DFT results

YInSc8Ga2N12 (C2/m, no. 12) / HSE03 / calculated band gap 1.30 eV
GeSi3C3Sn (P3m1, no. 156), +1.5% equibiaxial strain in (0001) / GFN1-xTB (tight binding) / calculated band gap 0.17 eV
Janus SnSSe (P3m1, no. 156), +0.8% equibiaxial strain in (0001) / GW (G0W0 from PBE) / calculated band gap 1.20 eV; vs measured: SnSSe (alloy, P-3m1): band gap 1.59 eV (nanostructure, diffuse reflectance)
Ba2Zn3As2O2 (I4/mmm, no. 139), +3% equibiaxial strain in (100) / PBEsol+D3 / calculated band gap 0.19 eV
ThOs2Si2 (I4/mmm, no. 139) / DFT (r2SCAN) / calculated band gap 0.00 eV
sinoite (Si2N2O), +2% strain along [001], no Poisson relaxation / HSE06@PBE / calculated band gap 6.32 eV
Bi2WO6 (Aea2), +0.8% uniaxial strain along [001] / HSE06@PBE / calculated band gap 3.45 eV
WCrS2Se2 (P3m1), -2% biaxial strain in the (0001) plane / DFT (r2SCAN) / calculated band gap 0.39 eV
siderite (FeCO3) (R-3c, no. 167), FM state / HSE03 / calculated band gap 0.00 eV
hexagonal La2O3, +1.5% equibiaxial strain in (0001) / HSE06@PBE / calculated band gap 5.54 eV; vs measured: unstrained La2O3 (P-3m1): band gap 6.0 eV (approximate)
MnNiF4 (Cmmm, no. 65), -2.4% axial strain in the [100] direction / PBE0 / calculated band gap 4.89 eV
TiSi5N8 (R-3m) / GFN1-xTB (tight binding) / calculated band gap 0.33 eV
KLaTi2O6 (Fm-3m) / HSEsol / calculated band gap 3.12 eV
TlPbI3 (Pm-3m, no. 221), external pressure of 6 GPa / GW (G0W0 from PBE) / calculated band gap 1.08 eV; vs measured: TlPbI3 (Cmcm) at ambient pressure: band gap 2.23 eV (powder, 295 K, diffuse reflectance)
Cs2Pt (P63/mmc, no. 194) / optB88-vdW / calculated band gap 1.63 eV
Tl3TaSe4 (I-43m, no. 217), same cell size and shape as Tl3VSe4 / r²SCANh / calculated band gap 2.59 eV
InGa2AlAs4 (R3m) / DFT (PBEsol) / calculated band gap 0.00 eV
Ga2InB3N6 (R3, no. 146), external pressure of 3 GPa / r²SCANh / calculated band gap 2.94 eV
Cu2GaAlO4 (P-3m1, no. 164) / RPBE / calculated band gap 1.42 eV; vs measured: CuAl0.5Ga0.5O2 (alloy, R-3m): band gap 2.84 eV (optical absorption)
MnCoPt3Ni3 (P-4m2, no. 115), -2.25% biaxial strain in (001), no Poisson relaxation / DFT (LDA) / calculated band gap 0.00 eV
HgZnPI (Pmm2, no. 25), +2% equibiaxial strain in (001) / HSE06@PBE / calculated band gap 2.07 eV
IrLi3N (Pm-3m) / DFT (PBEsol) / calculated band gap 0.00 eV
Hf2VN3 (P-3m1), +1.2% biaxial strain in the (11-20) plane / DFT (r2SCAN) / calculated band gap 0.00 eV
CrPS4, sheet / hybrid DFT (HSE06) / calculated band gap 2.20 eV
InFe2GaO6 (P-3m1, no. 164), ↑↓↑↓ spin stacking of (0001) planes / PBE+U / calculated band gap 0.74 eV
ZnSiN2 (P3m1, no. 156), +1.5% equibiaxial strain in (0001) / DFT (PBEsol) / calculated band gap 0.64 eV
pyrite-type RuS2 (Pa-3, no. 205), -4.5% axial strain in the [111] direction / GW (G0W0 from PBE) / calculated band gap 0.59 eV; vs measured: unstrained RuS2 (Pa-3): band gap 1.3 eV (single crystal, optical)
Ba5P4 (Pnma), +1.6% uniaxial strain along [001] / B3LYP / calculated band gap 2.26 eV
PbCl2, free-standing 2D crystal, uniaxial strain εxx = +0.5%, x ∥ shortest lattice vector / hybrid DFT (HSE06) / calculated band gap 4.04 eV
W3SO12 (Pmmm, no. 47) / DFT (r2SCAN) / calculated band gap 0.00 eV
Zn2SnGeO6 (R3, no. 146), -1.5% equibiaxial strain in (10-10) / DFT (PBE) / calculated band gap 1.34 eV
half-Heusler LiZnP, -2% equibiaxial strain in (001) / GW (G0W0 from PBE) / calculated band gap 1.66 eV; vs measured: unstrained LiZnP (F-43m): band gap 2.04 eV (optical measurement at room temperature)